First-principles data

Crystal	Symmetry	Functional	Result	expt.
Bi$_4$SbSr$_2$	Fmmm	r2SCAN+rVV10	number of 5p electrons per antimony atom in filled states 3.6; band center ε_5p − E$_F$ of occupied Sb states -2.65 eV	-
Br$_6$NpRb	C2/m	r2SCAN+rVV10	hole effective mass along b 2.8 mₑ; hole eff. mass (14° from c) 4.1 mₑ; effective hole mass along a direction tilted 14° from the normal to the b–c plane 15 mₑ	-
Cu$_2$NbPd$_5$	I4/mmm	r2SCAN	CIE 1976 lightness 83; CIELAB red-green coordinate a* -1; CIE 1976 b* coordinate 0.00; CIE 1976 a,b chroma 1	-
ordered Mg$_{1.5}$Zn$_{0.5}$Ag	Cmmm	r2SCAN	CIE 1976 lightness 93; CIELAB red-green coordinate a* -1; CIE 1976 b* coordinate -1; CIE 1976 a,b chroma 1	-
PtIn7GeO8	F-43m	r2SCAN	imaginary part of the interband dielectric function at 0.5 eV 0.02; imaginary part of the interband dielectric function at 0.75 eV 0.12; imaginary part of the interband dielectric function at 1 eV 0.25; imaginary part of the interband dielectric function at 1.25 eV 0.40; imaginary part of the interband dielectric function at 1.5 eV 0.46; imaginary part of the interband dielectric function at 2 eV 5.7	-
HfNiCuAl	F-43m	r2SCAN	stiffness coefficient c$_{11}$ 217 GPa; stiffness coefficient c$_{12}$ 135 GPa; stiffness coefficient c$_{44}$ 78.1 GPa	-
HfMg$_{14}$Y	Amm2	r2SCAN	avg. Bader vol. (Y) 22.0 Å3; avg. Bader vol. (Mg) 19.6 Å3; avg. Bader vol. (Hf) 76.3 Å3	-
C$_{28}$H$_{24}$Cu$_2$N$_6$O$_{12}$	P$\bar{1}$	r2SCAN+rVV10	formation enthalpy -0.27 eV/atom	-
C$_{13}$H$_{15}$BrO$_3$	P2$_1$	r2SCAN+rVV10 shifted to the HSE06 gap	refractive index extrapolated to infinite wavelength 1.71; electronic contribution to the dielectric constant 2.93; n at 589 nm 1.75; optical anisotropy Δn in the long-wavelength limit 0.082; optical birefringence at 589 nm 0.095; Abbe value 25	-
C6H8N6O4	P-1	r2SCAN+rVV10	V/N 8.8 Å³ per atom	volume = 9.16 Å³/atom (150 K, diffraction)
Ba$_2$H$_6$O$_6$Pb	R$\bar{3}$	r2SCAN+rVV10	electric field gradient V$_{zz}$ at Ba 8.34 ×10²¹ V/m²; asymmetry parameter of the electric field gradient at Ba 0.00; unsigned quadrupole coupling constant (QCC) of Ba 47.6 MHz; highest nuclear quadrupole resonance frequency of barium 23.8 MHz; electric field gradient V$_{zz}$ at Pb 7.64 ×10²¹ V/m²; asymmetry parameter of the electric field gradient at Pb 0.00	-
TbNiAl₄	No. 63	r2SCAN	shear modulus 66.6 GPa; tensile modulus 164 GPa; Poisson ratio 0.23; volumetric mass density 5.28 g/cm^3; bulk modulus 100 GPa; elastic anisotropy index Aᵁ 0.31	-
ordered Zr$_{0.75}$Ti$_{0.25}$Mn$_2$	P3m1	r2SCAN	stiffness coefficient c$_{11}$ 196 GPa; stiffness coefficient c$_{12}$ 29.6 GPa; stiffness coefficient c$_{13}$ 27.2 GPa; stiffness coefficient c$_{33}$ 197 GPa; stiffness coefficient c$_{44}$ 77.1 GPa; stiffness coefficient c$_{14}$ -1.0 GPa	-
AgRhF6	P21/c	r2SCAN	closest Rh–F contact distance 1.88 Å; closest Ag–F contact distance 2.16 Å	-
aspartic acid	C2/c	r2SCAN+rVV10	electron DOS mass m$_{de}$ 4.0 mₑ; conduction band effective density of states N$_c$ at 300 K 2e+20 per cm³; energy offset of the second conduction band from the first 0.17 eV; hole eff. mass 3.4 mₑ; density-of-states mass m$_d$* for holes 5.7 mₑ; valence band effective density of states N$_v$ at 300 K 3.4e+20 per cm³	-
Cr$_3$Na$_3$Se$_8$V	R$\bar{3}$m	HSE06	computed electronic band gap 0.37 eV	-